According to SCAN+rVV10, Sc2GeSb2Te7 in P-3m1 ((0001)-plane biaxial strain: +2%) has a volume of 31.5 Å³ per atom.
According to TPSS, RuAu3 in Cmmm has a volume of 16.5 Å³ per atom.
At the DFT-PBEsol level, AuPdPtHf in I-4m2 (remark: without LO-TO splitting) shows a highest zone-center phonon of 170 cm⁻¹.
According to DFT (LDA), NbHf2C2N in I4mm (fixed Hf2ZrC2N cell) has a calculated band gap of 0.00 eV.
At the DFT-PBEsol level, Hg2Ca in Imma shows a density of 10.03 g/cm³, a mean distance to the nearest neighbour of 2.989 Å, a lattice constant a of 4.900 Å, a lattice constant b of 7.024 Å, a lattice constant c of 8.486 Å and a mean distance from the Hg site to its 10 nearest neighbours of 3.185 Å.
At the PET-OMat-S (machine-learned potential) level, Hg2CdSe2Te in Imm2 shows a bulk modulus of 39 GPa.
According to DFT-r2SCAN, Al2PAsO8 in Cmmm (under +1.2% shear between [001] and [100]) (remark: without LO-TO splitting) has a highest zone-center phonon of 895 cm⁻¹.
According to HSE12s, Y3As2 in R-3m has a volume of 28.0 Å³ per atom.
At the DFT-PBEsol level, Rh2ScCa in P4/mmm (remark: without LO-TO splitting) shows a highest zone-center phonon of 286 cm⁻¹.
According to PET-MAD-S 1.6 (machine-learned potential), GeTi3C3Sn in Amm2 has a lowest optical phonon at the zone centre (negative if imaginary) of 26.42 cm⁻¹.
According to r2SCAN-L, AgAuF6 in P312 (remark: doubtful) has a hole mass (harmonic mean over directions) of 1.081 m_e.
According to DFT-PBEsol, In2N in I41/amd has a lowest optical phonon at the zone centre (negative if imaginary) of -77.89 cm⁻¹.
At the DFT-HSE06 level, Hf2N2S in P63/mmc shows a calculated smallest direct gap of 2.957 eV and a hole mass (harmonic mean over directions) of 0.424 m_e.
At the r2SCAN+SOC level, GaZn2Au in R3m (remark: doubtful) shows a mean Fermi velocity of 11.94 10⁵ m/s.
At the DFT-HSE06 level, Fe2Pb2OS2F2 in I4/mmm ((001)-plane biaxial strain: -3%) (remark: doubtful) shows a calculated band gap of 1.37 eV.
According to DFT-r2SCAN, TaRb3TeSePo2 in Cm has a mean distance from Se to its nearest neighbour of 2.366 Å and a mean distance from Te to its nearest neighbour of 2.621 Å.
At the DFT-PBEsol level, V2CdCaO7 in C2 shows a static dielectric constant of 11.0.
At the LAK level, LaAuAl in C2/m (remark: doubtful: it includes the strain energy of another functional's geometry) shows a formation energy of -0.69 eV per atom.
According to PBEsol+DMFT, NbPt2 in I4/mmm has a largest lasting moment of a d shell in the paramagnet of 0.115 μB, a largest instantaneous moment of a d shell of 1.684 μB and a mass enhancement of the quasiparticles of 1.074.
At the DFT (LDA) level, Sr4SSe3 in P4/mmm shows a formation energy of -2.16 eV per atom.
At the DFT-PBEsol level, Nb2SrBa3O9 in P-3m1 (+2.4% biaxial strain parallel to (0001), zero out-of-plane strain) (remark: without LO-TO splitting) shows a highest zone-center phonon of 792 cm⁻¹.
At the MACE-MPA-0 (machine-learned potential) level, Hf2AsP in R3m (remark: without LO-TO splitting) shows a highest zone-center phonon of 299 cm⁻¹.
According to DFT (LDA), W2Ru2CN in Pm has a formation energy of -0.08 eV per atom.
According to DFT (LDA), Co2Sn3Ge in Pn-3m has a density of states within about 0.4 eV of the Fermi level of 0.610 states/eV per atom and an energy of mixing from CoSn2 and CoGe2 in the Fm-3m structure of 45.54 meV/atom.
At the PET-OMAD-S (machine-learned potential) level, alpha-quartz GeO2 in P3121 ((0001)-plane biaxial strain: +1.5%) (remark: without LO-TO splitting) shows a highest zone-center phonon of 901 cm⁻¹. In experiments on unstrained GeO2 (P3121), the highest zone-centre phonon is 960 cm⁻¹ (Raman).
At the DFT-r2SCAN level, YCaLiF6 in P3 shows a shear modulus (Hill average) of 44.18 GPa, a Young's modulus (Hill average) of 113.3 GPa, an elastic constant C11 of 122.4 GPa, an elastic constant C12 of 55.04 GPa and an elastic constant C13 of 66.29 GPa.
At the DFT-PBEsol level, ZrLa2MgO6 in R3 shows an elastic Debye temperature of 462.8 K.
At the r2SCAN+rVV10+SOC level, TaW2Nb in C2/m shows a volume of 16.6 Å³ per atom.
According to PET-OMAD-S (machine-learned potential), Ru2LaB2 in I4/mmm (remark: doubtful: the cell is unstable against strain in DFT) has a shear modulus (Hill average) of 39.90 GPa, a Young's modulus (Hill average) of 105.0 GPa, an elastic constant C11 of 153.0 GPa, an elastic constant C12 of 60.01 GPa, an elastic constant C13 of 70.19 GPa and an elastic constant C33 of 149.9 GPa.
At the SevenNet-l3i5 (machine-learned potential) level, AlGa3In3Sb7 in R3m shows a formation energy of -0.12 eV per atom.
At the HISS level, Al2BaO4 in C2 (-3.6% axial strain along [001] at fixed cross-section) shows a calculated band gap of 7.00 eV. In experiments on unstrained Al2BaO4 (P63), the band gap is 5.8 eV (approximate).
According to SevenNet-0+D3(BJ) (machine-learned potential), Zn3Be2Se4Te in R3m ((11-20)-plane biaxial strain: -2%) has a lowest optical phonon at the zone centre (negative if imaginary) of 35.20 cm⁻¹.